DFT (r2SCAN) gives rhombohedral NbTaLi₂O₆ [R3] an energy of formation of -2.87 eV/atom.
DFT (r2SCAN) predicts that MoCoAs [Pnma] has a net moment of 0.02 μB/atom.
DFT (r2SCAN) predicts that the (110) face of tetragonal Ga₂Th [I4₁/amd] has a work function of 3.81 eV.
DFT (r2SCAN) predicts that tetragonal In₂Cs₃Br₇ [I4/mmm] has a bulk modulus of 19 GPa.
PBE0 gives In7CrSi4F24 [P-43m] an energy of formation of -2.62 eV/atom.
r2SCAN, against HSE06's band edges gives a copper interstitial defect in orthorhombic BaGe₂O₅ [Cmce] a defect's donor level, below the conduction-band bottom of 0.17 eV, a defect's acceptor level, above the valence-band top of 3.74 eV and a defect's deepest level, from the nearer band edge of 1.78 eV.
r2SCAN+rVV10 gives tetragonal Bi₂SrLi₂ [P4/nmm] an energy of the cheapest swap of two unlike atoms of 1.08 eV.
As measured, BaCo2V2O8 (I41/acd) has a volume of 12.53 Å³/atom (diffraction). r2SCAN+U predicts that BaCo2V2O8 [I41/acd] has a volume of 12.6 Å³/atom.
the study of a molecule's splitting in DFT (r2SCAN, on a path from the gas that only a learned potential relaxed) gives the (0001) face of InHf₂C MAX phase (remark: on the Hf side of (0001)) a barrier to splitting gaseous H2O in r2SCAN of 0.00 eV.
DFT (r2SCAN) predicts that the (112) face of tetragonal AgPd₆Nb [P4/mmm] has a work function of 4.86 eV.
DFT (r2SCAN) predicts that the (112) surface of ErMo2Al4 [I4/mmm] has a work function of 4.12 eV.
Experiment gives InLiS2 (Pna21) a volume of 22.43 Å³/atom (diffraction). r2SCAN+rVV10 predicts that orthorhombic InLiS₂ has a volume of 22.5 Å³/atom.
r2SCAN with independent particles and HSE06's gap, where absorption reaches 1 per μm predicts that Pb2P2O7 [P-1] (gap: HSE06, wavelength: 589, thickness: 500) (remark: by direct transitions alone, 0.33 eV above the indirect gap) has a photon energy at which absorption reaches 1 per μm of 5.24 eV.
a learned potential, in random cells that it relaxed and DFT didn't gives tetragonal AlFeSi [I4mm] (pair: Al Si) an ordering energy by a learned potential, in cells that it relaxed and DFT didn't of 23 meV per atom.
r2SCAN+rVV10 predicts that the (100) face of monoclinic Sn₂Li₂Se₃ [P2₁/c] has a surface energy of 0.22 J/m2.
DFT (r2SCAN) predicts that a dilute Cr solute in Zr2TiN [Immm] has a heat of solution of Cr of 0.95 eV, a heat of solution of Cr at saturation of 0.95 eV and a change of volume by one atom of Cr of -2.8 Å³.